Ru4Ge3C (R3), +1.5% axial strain in the [0001] direction by PET-OMat-S (machine-learned potential) (remark: without LO-TO splitting) -> highest Γ-point phonon frequency 534 cm^-1
alpha-cristobalite SiO2 by BKS (force field) (remark: without LO-TO splitting) -> highest Γ-point phonon frequency 1235 cm^-1; vs measured: highest zone-centre phonon 1196 cm⁻¹ (powder, infrared spectroscopy)
AuNaTe (P63/mmc), +0.5% axial strain in the [0001] direction by PBE (remark: without LO-TO splitting) -> highest Γ-point phonon frequency 124 cm^-1
GeGaSbTe4 (I-4m2) by PET-OMat-S (machine-learned potential) (remark: without LO-TO splitting) -> highest Γ-point phonon frequency 180 cm^-1
Cd3SSe2 (I-4m2) by PBE (remark: without LO-TO splitting) -> highest Γ-point phonon frequency 245 cm^-1
Ge3Si (P-4m2), +1.5% uniaxial strain along [100] by LDA (remark: without LO-TO splitting) -> highest Γ-point phonon frequency 400 cm^-1
Ga2CS (P3m1), (10-10) plane strained biaxially by +2.4% by PET-MAD-S 1.6 (machine-learned potential) (remark: without LO-TO splitting) -> highest Γ-point phonon frequency 624 cm^-1
MoSnS4 (P-6m2), (0001) plane strained biaxially by +2% by PET-OMat-S+D3(BJ) (machine-learned potential) (remark: without LO-TO splitting) -> highest Γ-point phonon frequency 397 cm^-1
zinc-blende InP (F-43m), (001) plane strained biaxially by +2% by LDA (remark: without LO-TO splitting) -> highest Γ-point phonon frequency 302 cm^-1; vs measured: unstrained InP (zinc blende, F-43m): highest zone-centre phonon 302 cm⁻¹ (confocal micro-Raman)
C (R-3m), +1% axial strain in the [11-20] direction by r²SCAN+rVV10 (remark: without LO-TO splitting) -> highest Γ-point phonon frequency 1596 cm^-1; vs measured: unstrained C (diamond, Fd-3m): highest zone-centre phonon 1332 cm⁻¹ (single crystal, Raman)
B2 AlNi (Pm-3m) by PBEsol (remark: without LO-TO splitting) -> highest Γ-point phonon frequency 303 cm^-1
FeMnB8 (C2/m) by PET-OMat-S (machine-learned potential) (remark: without LO-TO splitting) -> highest Γ-point phonon frequency 952 cm^-1
InAgLi2 (F-43m) by PBEsol (remark: without LO-TO splitting) -> highest Γ-point phonon frequency 353 cm^-1
Cd4Hg2Se5Te (P3m1) by SevenNet-l3i5 (machine-learned potential) (remark: without LO-TO splitting) -> highest Γ-point phonon frequency 171 cm^-1
LaBiAl2O6 (I-42m) by MACE-MPA-0 (machine-learned potential) (remark: without LO-TO splitting) -> highest Γ-point phonon frequency 711 cm^-1
GeBi2Se2Te2 (Imm2) by PET-MAD-S 1.6 (machine-learned potential) (remark: without LO-TO splitting) -> highest Γ-point phonon frequency 215 cm^-1